Calculated properties

At the HSE06 level, LiBa2CuAs2 (P-6m2) shows a theoretical smallest direct gap of 1.154 eV.
At the WC level, Pb₂MgSi₂O₇ (P-42₁m) shows a theoretical smallest direct gap of 2.771 eV.
At the r²SCAN level, Cs₂AuH₅ (I4mm) (-1% isotropic strain within the (001) plane) shows a theoretical smallest direct gap of 1.638 eV.
At the GW (G0W0@r2SCAN) level, Mg₄ZnS₅ (R3m) (under uniaxial strain of +1.5% in the [11-20] direction) shows a theoretical smallest direct gap of 4.397 eV.
According to HSE12s, YNbSe4 (I41/a) (at 2 GPa) has a theoretical smallest direct gap of 1.063 eV.
According to HSE06+D3, C₂₀H₁₇ClN₂O₄ (P1) has a theoretical smallest direct gap of 4.286 eV.
According to HSE06@PBE, a sheet of InSbSiTe4 has a theoretical smallest direct gap of 0.674 eV.
At the MS2 level, H₈N₂ClF (F-43m) (under 5 GPa pressure) shows a theoretical smallest direct gap of 6.573 eV.
At the AM05 level, tetragonal scheelite lutetium niobate shows a theoretical smallest direct gap of 3.863 eV.
At the r²SCAN level, tetragonal silicon disulfide (I-42d) shows a theoretical smallest direct gap of 3.700 eV.
According to r2SCAN+D3(BJ), Hf4SnS3Se7 (P3m1) (+0.8% uniaxial strain along [1-100]) has a theoretical smallest direct gap of 1.467 eV.
According to ωB97X, Ca₃Y₃As₂PS₃ (Cm) has a theoretical smallest direct gap of 6.208 eV.
At the PBEsol+U level, lead metasilicate (PbSiO₃) (Amm2) shows a theoretical smallest direct gap of 1.352 eV.
At the HSE06 level, lead metastannate (PbSnO₃) (I4/mcm) (-0.75% isotropic strain within the (001) plane) shows a theoretical smallest direct gap of 3.817 eV, an energy relative to the unstrained cell of 1.430 meV/atom and a mean in-plane stress, positive in tension of -2.055 GPa. As measured, unstrained PbSnO3 (Fd-3m) has a band gap of 2.8 eV (powder, UV-vis diffuse reflectance).
According to r2SCAN+D3(BJ), chloroform (CHCl₃) (P6₃) (under 8 GPa pressure) has a theoretical smallest direct gap of 4.967 eV.
According to HSE06+D3, C₆H₅BrN₂ (P-1) has a theoretical smallest direct gap of 3.036 eV.
At the SCAN level, Ca₄H₆BrCl (C2/m) (under uniaxial strain of +1.5% in the [010] direction) shows a theoretical smallest direct gap of 2.359 eV.
At the HSE06@PBE level, B₅P₃As₂ (C2) shows a theoretical smallest direct gap of 2.904 eV.
At the HSE06 level, RbBeAs (P6₃/mmc) shows a theoretical smallest direct gap of 1.459 eV, a shear modulus (Hill average) of 30.95 GPa, a Young's modulus (Hill average) of 74.18 GPa, an elastic constant C11 of 114.4 GPa, an elastic constant C12 of 25.41 GPa and an elastic constant C13 of 7.38 GPa.
At the RS-DDH level, C₂₀H₁₀N₂ (P-1) shows a theoretical smallest direct gap of 2.300 eV.
At the rev-vdW-DF2 level, gamma-Ba₄Ta₂O₉ (P6₃/m) (under uniaxial strain of +2.4% in the [1-100] direction) shows a theoretical smallest direct gap of 4.063 eV.
At the HSE06 level, R-niobium(V) oxide (C2/m) shows a theoretical smallest direct gap of 4.542 eV and a hole mass (harmonic mean over directions) of 1.865 m_e. Experiment gives Nb2O5 (orthorhombic, Pbam) a band gap of 3.5 eV.
At the HSE06@PBE level, HfZr₂SiO₈ (Immm) shows a theoretical smallest direct gap of 4.391 eV.
At the RS-DDH level, post-perovskite magnesium metagermanate (Cmcm) shows a theoretical smallest direct gap of 5.538 eV and a median energy of the optical transitions of 13.78 eV. Experiment gives MgGeO3 (Pbca) an optical gap of 5.68 eV (polycrystal, 295 K, diffuse reflectance).